{"formula": "potassium copper molybdenum nitride (KCuMoN2)", "sg": "P-4m2", "case": "-1% uniaxial strain along [100]", "xc": "DFT-PBE", "atomic volume [Å³/atom]": 16.7}
{"formula": "rock-salt HfC", "sg": "Fm-3m", "xc": "optB88-vdW", "atomic volume [Å³/atom]": 12.6}
{"formula": "magnesium aluminum zirconium oxide (MgAl2ZrO6)", "sg": "P4/mmm", "xc": "DFT-PBE", "atomic volume [Å³/atom]": 9.8}
{"formula": "ReSSe", "sg": "P6_3mc", "xc": "PBE+D3(BJ)", "atomic volume [Å³/atom]": 17.8}
{"formula": "scandium yttrium aluminum arsenide (Sc2YAlAs4)", "sg": "Pmmm", "case": "at 5 GPa", "xc": "DFT-PBE", "atomic volume [Å³/atom]": 20.2}
{"formula": "NiWO4", "sg": "P2/c", "case": "spins alternating (001) planes", "xc": "vdW-DF", "atomic volume [Å³/atom]": 11.3, "expt.": "NiWO4 (P2/c): volume = 10.65 Å³/atom (diffraction)"}
{"formula": "scandium chloride (ScCl)", "sg": "R-3m", "xc": "DFT (LDA)", "atomic volume [Å³/atom]": 21.4}
{"formula": "TiSiO4", "sg": "P2", "case": "-1.5% biaxial strain in the (001) plane", "xc": "MACE-MPA-0+D3(BJ) (machine-learned potential)", "atomic volume [Å³/atom]": 14.7}
{"formula": "copper selenide (CuSe)", "sg": "Cmcm", "xc": "DFT-r2SCAN", "atomic volume [Å³/atom]": 19.7, "expt.": "CuSe (P63/mmc): volume = 19.31 Å³/atom (diffraction)"}
{"formula": "hafnium zirconium titanium selenide (HfZr2TiSe8)", "sg": "P2/m", "xc": "rev-vdW-DF2", "atomic volume [Å³/atom]": 24.1}
{"formula": "intermetallic PdAu", "sg": "R-3m", "case": "+2.25% biaxial strain in the (0001) plane", "xc": "DFT-PBEsol", "atomic volume [Å³/atom]": 16.1}
{"formula": "intermetallic TiW3", "sg": "C2/m", "case": "-1% uniaxial strain along [010]", "xc": "EAM (force field)", "atomic volume [Å³/atom]": 16.2}
{"formula": "ruthenium palladium nickel silicide (RuPd2NiSi4)", "sg": "Pm", "xc": "DFT (LDA)", "atomic volume [Å³/atom]": 13.3}
{"formula": "hafnium tantalum carbide (HfTaC2)", "sg": "P4/mmm", "xc": "DFT-r2SCAN", "atomic volume [Å³/atom]": 11.7}
{"formula": "SiMoN2", "sg": "P4/mmm", "xc": "revTPSS", "atomic volume [Å³/atom]": 9.9}
{"formula": "tantalum niobium nitride (TaNb3N4)", "sg": "P-6m2", "case": "+0.5% biaxial strain in the (10-10) plane", "xc": "DFT (LDA)", "atomic volume [Å³/atom]": 10.4}